Computed values

HSE06 hybrid DFT run on Li4Sr3SnPbN6 (Cm), on the lattice of Li4Sr3SnGeN6 finished: calculated minimum direct band gap = 2.335 eV
GGA-PBEsol run on AgCu₂Pt (P6̄m2, no. 187) (remark: without LO-TO splitting) finished: highest phonon wavenumber at q = 0 (without LO–TO splitting) = 226 cm⁻¹
WC run on CaF2-type NiSi₂ finished: DOS within ~0.2 eV of E_F = 0.294 states/eV per atom, mean Fermi speed = 6.608 10⁵ m/s
r2SCAN meta-GGA run on Zr₂Ta₂Rh (I4/mmm, no. 139) finished: ab-plane electron-phonon resistivity at room temperature = 31.47 μΩ-cm, e-ph resistivity at room temperature (I ∥ c) = 94.03 μΩ-cm, electron-phonon coupling constant λ = 0.747, 300 K electron mean free path = 2.824 nm
r2SCAN meta-GGA run on Nb4V2Cu3Au (Amm2) finished: average nearest-neighbor distance around Cu (CN = 14) = 2.870 angstrom
r2SCAN meta-GGA run on monoclinic Cu₂GeS₃ (Cc, no. 9), (001)-plane biaxial strain: -1.5% finished: calculated minimum direct band gap = 0.476 eV [measured: unstrained Cu2GeS3 (Cc): band gap 1.65 eV (powder, 295 K, quantum-efficiency edge)]
r2SCAN meta-GGA run on SnSi₄Ge₂C (Pm, no. 6), (001)-plane biaxial strain: +1% finished: maximum distance from Si to its first-shell neighbors = 2.554 angstrom, out-of-plane strain normal to (001) = -0.440 %
GGA-PBEsol run on ordered OsSi₀.₇₅Ge₀.₂₅ (R3, no. 146) finished: elastic Debye temperature θ_D = 340.2 K
GGA-PBEsol run on Pb3Sn3SeS5 (Cm) finished: softest optical mode frequency at q = 0 (negative if unstable) = 44.70 cm⁻¹
GGA-PBEsol run on CdHgZnS₃ (Cm, no. 8) finished: mean atomic volume = 22.9 Å3/atom
r2SCAN meta-GGA run on HfV3N4 (I4/mmm) finished: mean atomic volume = 9.5 Å3/atom
GGA-PBEsol run on YRu₂GeSi (I4mm, no. 107) finished: enthalpy of formation = -0.81 eV atom⁻¹
HSE06 hybrid DFT run on Pb4CdSTe4 (R-3m) finished: calculated minimum direct band gap = 1.090 eV
r2SCAN+D3(BJ) run on ordered Cd₀.₃₇₅Mg₀.₆₂₅S₀.₇₅Se₀.₂₅ (P3m1, no. 156) (remark: doubtful: it includes the strain energy of another functional's geometry) finished: enthalpy of formation = -1.33 eV atom⁻¹
r2SCAN+D3(BJ) run on ZnGaAlS₂O₂ (C2, no. 5) finished: direction-averaged hole mass m_h (harmonic mean) = 0.687 m₀, highest Γ-point phonon frequency of the simulation cell = 712.0 cm⁻¹, energy of mixing ΔE_mix (reference states: ZnGaAlS₄ and ZnGaAlO₄, both in space group I4̄) = 74.32 meV/atom
r2SCAN+SOC run on TaVNbRu (Imma, no. 74) finished: enthalpy of formation = -0.24 eV atom⁻¹
DFT-LDA run on KLaTi₂O₆ (P4/mmm, no. 123) (remark: doubtful: it includes the strain energy of another functional's geometry) finished: enthalpy of formation = -3.43 eV atom⁻¹
AM05 run on Sc₃Al (I4/mmm, no. 139) finished: enthalpy of formation = -0.21 eV atom⁻¹
GGA-PBEsol run on Ca₃Ta₂O₈ (R3̄m, no. 166) (remark: without LO-TO splitting) finished: highest phonon wavenumber at q = 0 (without LO–TO splitting) = 910 cm⁻¹
LDA (VWN) run on ScNi₄Cu (F4̄3m, no. 216) finished: DOS within ~0.2 eV of E_F = 1.047 states/eV per atom
r2SCAN meta-GGA run on Mg₅TiSn₂ (C222, no. 21), in the Mg₅TiAl₂ lattice finished: DOS within ~0.2 eV of E_F = 0.427 states/eV per atom, degree of spin polarisation around E_F = -1.93 %, highest spin moment of any atom = 1.331 μB
r2SCAN meta-GGA run on LaAlBr₆ (Fm3̄m, no. 225) finished: enthalpy of formation = -1.71 eV atom⁻¹
GGA-PBEsol run on Fe8In (I4/mmm) finished: C13 = 121.5 GPa, C33 = 217.7 GPa, C44 = 115.9 GPa, highest spin moment of any atom = 2.391 μB, isotropic Poisson ratio (VRH) = 0.284, longitudinal sound speed in the polycrystalline material = 5.529 km/s
MACE-MPA-0 (machine-learned potential) run on Ag₂ZnGeS₄ (I4̄2m, no. 121) finished: mean atomic volume = 22.2 Å3/atom